{"formula": "tetragonal Mg₄ZnO₅", "sg": "I4/m", "case": "Al-on-Zn substitution, 1-in-4 replacement", "xc": "GGA-PBE", "calculated largest gap near EF [eV]": 2.930, "calculated E_gap (HOMO-LUMO) [eV]": 0.000}
{"formula": "monoclinic Cd₃SSe₂", "sg": "Cm", "case": "neutral Cd vacancy (site 4 of 6), supercell size: 36 atoms", "xc": "HSE", "calculated largest gap near EF [eV]": 1.330, "largest local magnetic moment (spin contribution) [Bohr magnetons]": 0.296}
{"formula": "2H-tungsten(IV) sulfide", "sg": "P6₃/mmc", "case": "neutral O in an interstitial position, supercell size: 24 atoms", "xc": "PBE0", "calculated largest gap near EF [eV]": 2.178, "calculated E_gap (HOMO-LUMO) [eV]": 2.178, "measured": "undoped WS2 (2H, P63/mmc): band gap = 1.35 eV"}
{"formula": "anti-bixbyite triberyllium diphosphide", "case": "Mg-on-Be substitution, 1-in-24 replacement", "xc": "HSE06@PBE", "calculated largest gap near EF [eV]": 1.480, "calculated E_gap (HOMO-LUMO) [eV]": 1.480}
{"formula": "trigonal W₂SSe₃", "sg": "P3m1", "case": "As-on-Se substitution (site 2 of 3), 1-in-12 replacement", "xc": "optB88-vdW", "calculated largest gap near EF [eV]": 0.778, "calculated E_gap (HOMO-LUMO) [eV]": 0.000}
{"formula": "tetragonal GaAlSb₂", "sg": "P4̄m2", "xc": "BLYP", "calculated largest gap near EF [eV]": 0.325, "calculated E_gap (HOMO-LUMO) [eV]": 0.325}
{"formula": "cubic Sn₃SiC₄", "sg": "P4̄3m", "case": "P-on-Sn substitution, 1-in-12 replacement", "xc": "GGA-PBE", "remark": "doubtful: the moment doesn't fit the electron count, so bands are partly filled on this k-mesh", "calculated largest gap near EF [eV]": 1.448, "calculated E_gap (HOMO-LUMO) [eV]": 0.000}
{"formula": "monoclinic MgZn₅O₆", "sg": "Cm", "xc": "HSE06@PBE", "calculated largest gap near EF [eV]": 2.834, "calculated E_gap (HOMO-LUMO) [eV]": 2.834}
{"formula": "Ba2HfZrO6", "sg": "P4/mmm", "case": "F substituting for O (next to 1 Hf and 1 Zr), 16.7% F", "xc": "GGA-PBE", "calculated largest gap near EF [eV]": 3.417, "calculated E_gap (HOMO-LUMO) [eV]": 0.000}
{"formula": "rhombohedral InAlPAs", "sg": "R3m", "xc": "DFT-LDA", "calculated largest gap near EF [eV]": 0.887, "calculated E_gap (HOMO-LUMO) [eV]": 0.887}
{"formula": "cinnabar (mercury(II) sulfide)", "case": "In-on-Hg substitution, 1-in-12 replacement", "xc": "PBE+D3(BJ)", "calculated largest gap near EF [eV]": 0.345, "calculated E_gap (HOMO-LUMO) [eV]": 0.000, "measured": "undoped HgS (hexagonal, P3121): band gap = 2.0 eV (300 K)"}
{"formula": "triclinic GeSi₅", "sg": "P1̄", "case": "Sb-on-Ge substitution, 1-in-4 replacement", "xc": "RPBE", "calculated largest gap near EF [eV]": 0.508, "calculated E_gap (HOMO-LUMO) [eV]": 0.000}
{"formula": "perovskite potassium trifluoromagnesate", "case": "Ag-on-K substitution, 1-in-7 replacement", "xc": "HSE06@PBE", "calculated largest gap near EF [eV]": 6.585, "calculated E_gap (HOMO-LUMO) [eV]": 6.585}
{"formula": "cubic cesium hexachlorotellurate(IV)", "sg": "Fm3̄m", "xc": "PBE0", "calculated largest gap near EF [eV]": 4.089, "calculated E_gap (HOMO-LUMO) [eV]": 4.089, "measured": "optical gap = 2.51 eV (powder, optical absorption edge)"}
{"formula": "rhombohedral BiGaO₃", "sg": "R3c", "xc": "HSEsol", "calculated largest gap near EF [eV]": 4.226, "calculated E_gap (HOMO-LUMO) [eV]": 4.226}
{"formula": "monoclinic Fe₂Ga₃Al₃", "sg": "P2/m", "xc": "GGA-PBE", "calculated largest gap near EF [eV]": 0.284, "calculated E_gap (HOMO-LUMO) [eV]": 0.284}